Calculated properties

crystal & space group & case & method & remark & result & experimental value \\
\hline
cubic Ca$_{3}$GeO$_{5}$ & #215 & - & MS1 & - & volume 15 Å³ per atom & - \\
monoclinic CI$_{2}$N$_{2}$Sr$_{2}$ & #12 & - & r²SCAN & - & volume 29 Å³ per atom & - \\
rhombohedral BiMn$_{2}$S & #166 & - & r²SCAN & - & volume 21 Å³ per atom & - \\
hexagonal AlAu$_{3}$ & #194 & - & SCAN & - & density of states within about 0.2 eV of the Fermi level 0.309 states/eV per atom & - \\
hexagonal BaO$_{3}$Pd & #186 & - & r²SCAN & - & elastic constant C44 9.36 GPa; highest zone-centre vibration of the computed cell 605.0 cm⁻¹; Poisson's ratio (Hill average) 0.331; longitudinal speed of sound in a polycrystal 4.051 km/s; transverse speed of sound in a polycrystal 2.037 km/s; elastic Debye temperature 275.2 K & - \\
tetragonal Li$_{4}$Rb$_{4}$Se$_{3}$Te & #107 & - & WC & - & mean electron effective mass 0.25 electron masses & - \\
monoclinic OPt$_{3}$S$_{2}$SeTe$_{2}$ & #8 & - & r²SCAN & doubtful: it relaxed to a cell whose proportions differ from the given one's by over 8% & volume 22 Å³ per atom & - \\
tetragonal Co$_{4}$CuZr$_{5}$ & #123 & - & HSE06 & - & volume 16 Å³ per atom & - \\
CaPdAuGa2 & I-4m2 & - & PET-OMat-S (machine-learned potential) & - & elastic constant C44 15.90 GPa; Poisson's ratio (Hill average) 0.431; longitudinal speed of sound in a polycrystal 3.127 km/s; transverse speed of sound in a polycrystal 1.092 km/s; elastic Debye temperature 135.4 K & - \\
monoclinic B$_{2}$Cu$_{2}$STe$_{3}$ & #5 & - & PBEsol & - & hole mass (harmonic mean over directions) 0.215 m_e; shear modulus (Hill average) 46.97 GPa; Young's modulus (Hill average) 119.6 GPa; highest zone-centre vibration of the computed cell 595.8 cm⁻¹; Poisson's ratio (Hill average) 0.274; longitudinal speed of sound in a polycrystal 4.949 km/s & - \\
cinnabar (HgS) & #154 & - & DD-r2SCANH & - & theoretical band gap 2.3 eV & band gap 2.1 eV (cinnabar (alpha), direct) \\
trigonal Cl$_{6}$RbSbSr & #149 & - & HSE06+BSE & - & binding energy of the lowest direct exciton 1.274 eV; energy of the lowest bright exciton 3.202 eV; refractive index at 589 nm with excitons 1.984 & - \\
rhombohedral BiFeO$_{3}$ & #167 & - & AM05+U & - & largest spin moment on one atom 4.413 μB & BiFeO3 (R3c): ordered moment 3.75 μB (for Fe) \\
cubic AlPtV$_{6}$ & #200 & - & AM05 & - & formation energy -0.3 eV per atom & - \\
monoclinic O$_{4}$ScTa & #15 & - & r²SCAN & - & volume 11 Å³ per atom & - \\
tetragonal H$_{5}$InRb$_{2}$ & #107 & - & PBEsol & - & theoretical band gap 1.5 eV & - \\
MgHfZnGa & Pmmm & - & PBEsol & - & lowest optical phonon at the zone centre (negative if imaginary) 117.8 cm⁻¹ & - \\
MgHg4STe4 & I-4m2 & +1.5% biaxial strain in the (001) plane & MACE-MPA-0 (machine-learned potential) & without LO-TO splitting & highest zone-center phonon frequency 232 cm⁻¹ & - \\
rhombohedral B$_{2}$LuO$_{6}$Sc & #148 & uniaxially strained by +1% along [0001] & HSE06 & - & lattice constant a 4.823 Å; lattice constant c 15.97 Å; density 5.226 g/cm³; mean distance to the nearest neighbour 1.537 Å; shortest distance from Sc to its first shell of neighbours 2.124 Å; longest distance from Sc to its first shell of neighbours 2.124 Å & - \\
orthorhombic B$_{3}$P$_{2}$Sb & #44 & pressure: 2 GPa & PBEsol & - & volume 13 Å³ per atom & - \\
orthorhombic Fe$_{2}$OSe$_{3}$Zn$_{2}$ & #21 & fixed Fe$_{2}$Zn$_{2}$OTe$_{3}$ cell & PET-OMat-S (machine-learned potential) & - & highest zone-centre vibration of the computed cell 300.9 cm⁻¹ & - \\
CsS & P-6m2 & - & r²SCAN & - & volume 40 Å³ per atom & CsS (Immm): volume 43.97 Å³/atom (diffraction) \\
B2 CoHf & #221 & - & HSE06 & - & density of states within about 0.4 eV of the Fermi level 0.281 states/eV per atom; spin polarisation near the Fermi level 63.26 %; largest spin moment on one atom 1.696 μB & - \\
Ba2ZnSbO6 & Fm-3m & on the lattice of Ba2MgSbO6 & r2SCAN+D3(BJ) & - & density of states within about 0.2 eV of the Fermi level 0.962 states/eV per atom & - \\
orthorhombic BaCaLa$_{2}$O$_{5}$ & #71 & - & r²SCAN & - & density 5.715 g/cm³; mean distance to the nearest neighbour 2.353 Å; lattice constant a 4.198 Å; lattice constant b 6.099 Å; lattice constant c 12.14 Å; mean distance from the Ca site to its 2 nearest neighbours 2.099 Å & - \\
rhombohedral AlIn$_{3}$P$_{3}$Sb & #160 & +2.25% shear deformation between [0001] and [11-20] & HISS & - & theoretical band gap 0.6 eV & - \\
trigonal Cd$_{2}$SSe & #156 & superlattice period 1 + 1 & r²SCAN & - & volume 27 Å³ per atom & - \\
orthorhombic CdSe$_{3}$TeZn$_{3}$ & #25 & uniaxially strained by -1.2% along [010] & r2SCAN-L & - & energy relative to the unstrained cell 0.930 meV/atom; uniaxial stress, positive in tension -0.761 GPa & - \\
cubic AlCaNi$_{4}$ & #216 & fixed CaMgNi$_{4}$ cell & LAK & - & density of states within about 0.2 eV of the Fermi level 0.761 states/eV per atom & - \\
orthorhombic Cl$_{3}$K$_{2}$Tl & #71 & (100)-plane biaxial strain: +1% & LDA & - & lowest optical phonon at the zone centre (negative if imaginary) 48.34 cm⁻¹ & - \\
hexagonal InNi$_{6}$Ta & #187 & - & r²SCAN & - & formation energy -0.2 eV per atom & - \\
monoclinic Al$_{2}$As$_{4}$In$_{4}$NSb & #6 & - & PBEsol+D3(BJ) & doubtful: it includes the strain energy of another functional's geometry & formation energy -0.1 eV per atom & - \\